Calculated properties

Calculations on BeCu2SiTe4 (I-42m) with r2SCAN+rVV10 yield a linear pressure coefficient of E_g of 22.2 meV/GPa, a calculated volume deformation potential of the band gap a_V of -1.38 eV, a calculated volume deformation potential of the minimum direct band gap of -1.89 eV and a bulk modulus of 62.1 GPa.
With r2SCAN+U, we obtain for AsCa2CrO6 (P21/m) a linear pressure coefficient of E_g of 12.1 meV/GPa, a calculated volume deformation potential of the band gap a_V of -2.21 eV, a calculated volume deformation potential of the minimum direct band gap of -2.38 eV, a volume dependence of the magnetic moment, ∂ln m/∂ln V of 0.18 and a bulk modulus of 183 GPa.
Calculations on K3O(NO2) (I4cm) with r²SCAN yield a linear pressure coefficient of E_g of -50.5 meV/GPa, a calculated volume deformation potential of the band gap a_V of 1.24 eV, a calculated volume deformation potential of the minimum direct band gap of 1.05 eV and a bulk modulus of 24.6 GPa.
With r2SCAN+rVV10, we obtain for Br4Na2Zn (Pnma) a linear pressure coefficient of E_g of 31.0 meV/GPa, a calculated volume deformation potential of the band gap a_V of -0.55 eV, a calculated volume deformation potential of the minimum direct band gap of -0.55 eV and a bulk modulus of 17.8 GPa.
Calculations on Mo6O24Rb8Zr (C2/m) with r²SCAN yield a linear pressure coefficient of E_g of 14.2 meV/GPa, a calculated volume deformation potential of the band gap a_V of -0.40 eV, a calculated volume deformation potential of the minimum direct band gap of -0.60 eV and a bulk modulus of 28.0 GPa.
With r²SCAN, we obtain for Fe3MnS4 (P-43m) a linear pressure coefficient of E_g of -23.9 meV/GPa, a calculated volume deformation potential of the band gap a_V of 0.87 eV, a calculated volume deformation potential of the minimum direct band gap of 0.87 eV, a volume dependence of the magnetic moment, ∂ln m/∂ln V of 0.41 and a bulk modulus of 36.5 GPa.
Calculations on ordered CaHf0.5Ti0.5O3 (P21/c) with r²SCAN yield a linear pressure coefficient of E_g of 13.0 meV/GPa, a calculated volume deformation potential of the band gap a_V of -2.33 eV, a calculated volume deformation potential of the minimum direct band gap of -2.33 eV and a bulk modulus of 180 GPa.
With r²SCAN, we obtain for CrThS3 (Pnma) a linear pressure coefficient of E_g of -35.0 meV/GPa, a calculated volume deformation potential of the band gap a_V of 2.71 eV, a calculated volume deformation potential of the minimum direct band gap of 2.40 eV, a volume dependence of the magnetic moment, ∂ln m/∂ln V of 0.32 and a bulk modulus of 77.4 GPa.
Calculations on Ba8Bi5F (I-4) with r2SCAN+rVV10 yield a linear pressure coefficient of E_g of 2.6 meV/GPa, a calculated volume deformation potential of the band gap a_V of -0.07 eV, a calculated volume deformation potential of the minimum direct band gap of -0.07 eV and a bulk modulus of 25.5 GPa.
With r²SCAN, we obtain for Ni3Rb2S4 (Fmmm) a linear pressure coefficient of E_g of -3.7 meV/GPa, a calculated volume deformation potential of the band gap a_V of 0.09 eV, a calculated volume deformation potential of the minimum direct band gap of -0.32 eV and a bulk modulus of 24.0 GPa.
Calculations on ScTi2O5 (Cc) with r2SCAN+U yield a linear pressure coefficient of E_g of -13.9 meV/GPa, a calculated volume deformation potential of the band gap a_V of 2.59 eV, a calculated volume deformation potential of the minimum direct band gap of 2.65 eV, a volume dependence of the magnetic moment, ∂ln m/∂ln V of -0.01 and a bulk modulus of 186 GPa.
Calculations on Bi2FeMnO6 (P1) with r2SCAN+U yield a linear pressure coefficient of E_g of -41.1 meV/GPa, a calculated volume deformation potential of the band gap a_V of 3.75 eV, a calculated volume deformation potential of the minimum direct band gap of 2.11 eV, a volume dependence of the magnetic moment, ∂ln m/∂ln V of 0.18 and a bulk modulus of 91.3 GPa.
Calculations on Na2S2O8 (P-1) with r²SCAN yield a linear pressure coefficient of E_g of 9.7 meV/GPa, a calculated volume deformation potential of the band gap a_V of -0.33 eV, a calculated volume deformation potential of the minimum direct band gap of -0.31 eV and a bulk modulus of 34.2 GPa.
Calculations on BiCuOSe (P4/nmm) with r²SCAN yield a linear pressure coefficient of E_g of 38.7 meV/GPa, a calculated volume deformation potential of the band gap a_V of -3.27 eV, a calculated volume deformation potential of the minimum direct band gap of -5.33 eV and a bulk modulus of 84.6 GPa. Measurements on BiCuOSe (P4/nmm) find a bulk modulus of 83 GPa (powder, synchrotron XRD in diamond anvil cell).
With r²SCAN, we obtain for ErTaO4 (C2/c) (remark: 4f levels left out) a linear pressure coefficient of E_g of 1.7 meV/GPa, a calculated volume deformation potential of the band gap a_V of -0.29 eV, a calculated volume deformation potential of the minimum direct band gap of 0.85 eV and a bulk modulus of 171 GPa.
With r²SCAN, we obtain for CuO9Se3 (Cc) a linear pressure coefficient of E_g of 8.2 meV/GPa, a calculated volume deformation potential of the band gap a_V of -0.12 eV, a calculated volume deformation potential of the minimum direct band gap of -0.08 eV, a volume dependence of the magnetic moment, ∂ln m/∂ln V of 0.02 and a bulk modulus of 14.1 GPa.
With r2SCAN+rVV10, we obtain for C16H16CuN2O5 (P-1) a linear pressure coefficient of E_g of -5.3 meV/GPa, a calculated volume deformation potential of the band gap a_V of 0.07 eV, a calculated volume deformation potential of the minimum direct band gap of 0.12 eV and a bulk modulus of 13.5 GPa.
Calculations on YAuTe2 (Ima2) with r2SCAN+rVV10 yield a linear pressure coefficient of E_g of -102 meV/GPa, a calculated volume deformation potential of the band gap a_V of 4.91 eV, a calculated volume deformation potential of the minimum direct band gap of 2.46 eV and a bulk modulus of 48.0 GPa.
With r²SCAN, we obtain for Ca5Si2O8(CO3) (P21/c) a linear pressure coefficient of E_g of 64.4 meV/GPa, a calculated volume deformation potential of the band gap a_V of -5.37 eV, a calculated volume deformation potential of the minimum direct band gap of -5.79 eV and a bulk modulus of 83.5 GPa.
Calculations on Cd2Na4O10Si3 (C2/c) with r²SCAN yield a linear pressure coefficient of E_g of 27.6 meV/GPa, a calculated volume deformation potential of the band gap a_V of -2.08 eV, a calculated volume deformation potential of the minimum direct band gap of -2.08 eV and a bulk modulus of 75.3 GPa.
With r2SCAN+rVV10, we obtain for AcK2LaTe4 (P2/m) a linear pressure coefficient of E_g of -71.8 meV/GPa, a calculated volume deformation potential of the band gap a_V of 1.95 eV, a calculated volume deformation potential of the minimum direct band gap of 1.92 eV and a bulk modulus of 27.2 GPa.
With r2SCAN+rVV10, we obtain for GeO (Pbcm) a linear pressure coefficient of E_g of -49.0 meV/GPa, a calculated volume deformation potential of the band gap a_V of 1.27 eV, a calculated volume deformation potential of the minimum direct band gap of 0.80 eV and a bulk modulus of 25.9 GPa.
Calculations on AlAsO4 (Cmmm) with r²SCAN yield a linear pressure coefficient of E_g of 36.3 meV/GPa, a calculated volume deformation potential of the band gap a_V of -8.20 eV, a calculated volume deformation potential of the minimum direct band gap of -8.20 eV and a bulk modulus of 226 GPa. As measured, AlAsO4 (low-quartz type, P3121) has a bulk modulus of 36 GPa (single crystal, single-crystal X-ray diffraction in diamond-anvil cell).
With r2SCAN+U, we obtain for MnO4Pt (I41md) a linear pressure coefficient of E_g of 17.7 meV/GPa, a calculated volume deformation potential of the band gap a_V of -4.45 eV, a calculated volume deformation potential of the minimum direct band gap of -4.63 eV, a volume dependence of the magnetic moment, ∂ln m/∂ln V of 0.62 and a bulk modulus of 251 GPa.